compound, space group, system, theory, remark, result, experiment
C26H8Br2F14N2O4, P-1, -, r2SCAN+D3(BJ), -, a-axis length 5.267 angstrom; calculated density 2.191 g/cm^3; ⟨d_NN⟩ 1.288 angstrom, -
TaWMo4CuIr, Pmm2, +2% equibiaxial strain in (010), MACE-MPA-0 (machine-learned potential), -, volume 16 Å^3/atom, -
AgCrRh2, P4/mmm, in the MgCrRh2 lattice, PET-OMat-S (machine-learned potential), -, bulk modulus B 190 GPa, -
Rb2NaBi, P6_3/mmc, -, LDA, -, bulk modulus B 16 GPa, -
Si, P43212, -, mBJ, -, optical absorption threshold at 10 per micron 2.212 eV; reflectance at 589 nm 49.22 %; refractive index at 589 nm 5.691; Im(ñ) at 589 nm 0.239; refractive index at 193 nm 0.959; Im(ñ) at 193 nm 2.788, Si (Fd-3m): refractive index 3.4 (rounded)
Sc2O3, R-3c, -, TPSS, -, computed energy gap 4.5 eV, Sc2O3 (Ia-3): band gap 6.3 eV
ordered GeSe0.5Te0.5, Pmn2_1, -, evGW0@PBEsol, -, computed direct band gap 0.925 eV, -
PdNi2Cu2In, P3m1, -, r2SCAN, -, reflectance at 589 nm 60.61 %; refractive index at 589 nm 2.271; Im(ñ) at 589 nm 3.517; refractive index at 193 nm 1.397; Im(ñ) at 193 nm 1.727, -
GeC2P4, Pn-3m, -, PET-OMat-S (machine-learned potential), -, lowest zone-center optical phonon frequency (negative if imaginary) -217.4 cm-1, -
YAuZn2Ge, I4mm, -, r2SCAN, -, "single-crystal elastic constant C33 169.2 GPa; single-crystal elastic constant C44 45.11 GPa; Voigt-Reuss-Hill Poisson ratio ν_VRH 0.296; speed of sound (longitudinal, polycrystalline) 4.305 km/s; isotropic aggregate V_S 2.319 km/s; elastic Debye temperature θ_D 290.4 K", -
WMo2Pt2, I4mm, -, PET-OMat-S (machine-learned potential), -, Voigt–Reuss–Hill shear modulus 84.17 GPa; VRH Young's modulus 227.8 GPa; single-crystal elastic constant C11 323.9 GPa; single-crystal elastic constant C12 252.4 GPa; single-crystal elastic constant C13 193.3 GPa; single-crystal elastic constant C33 399.4 GPa, -
Co2Ni3Cu2Al7, Amm2, -, r2SCAN, -, volume 12 Å^3/atom, -
ordered Mg0.25Cd0.25Zn0.5O, R3m, +3% biaxial (11-20) strain at constant perpendicular cell length, SCAN, -, average electron effective mass 0.19 m0, -
Sb2B2P3As, P3m1, -, HSE06, -, computed energy gap 0.0 eV, -
Mn2Fe3Ni5, P4/mmm, -, MEAM (force field), -, bulk modulus B 172 GPa, -
ordered Mg0.25Cd0.75HfN2, C2, -, revTPSS, doubtful: it includes the strain energy of another functional's geometry, E_form -0.9 eV/atom, -
Zr3Pb3C4Ge2, Pmm2, -, HSE06, doubtful: it includes the strain energy of another functional's geometry, E_form 0.7 eV/atom, -
MnZn, P4/mmm, ↑↑ spin arrangement, r2SCAN, -, magnetic moment 1.9 Bohr magnetons per atom, -
cubic NaNbO3, -, -, PET-OMat-S+D3(BJ) (machine-learned potential), without LO-TO splitting, highest optical phonon frequency at Γ 528 cm-1, -
SrCrMoO6, Cm, -, r2SCAN-L, -, mean density of states in a window of roughly ±0.2 eV centred on E_F 0.395 states/eV per atom; electron spin polarization in an energy window around E_F 100 %; largest local spin magnetic moment μ_spin 1.371 μB, -
In4N2AsSb, P3m1, -, MACE-MPA-0 (machine-learned potential), -, bulk modulus B 58 GPa, -
Ta2Nb7, C2/m, at p = 6 GPa, HSE06, -, mean density of states in a window of roughly ±0.2 eV centred on E_F 1.090 states/eV per atom, -
TiF3Cl, Pm-3m, -, r2SCAN, -, E_form -2.6 eV/atom, -
Cd3Mg3SSe5, P3m1, -, mTASK, -, directionally averaged hole effective mass (harmonic mean) 0.568 m0, -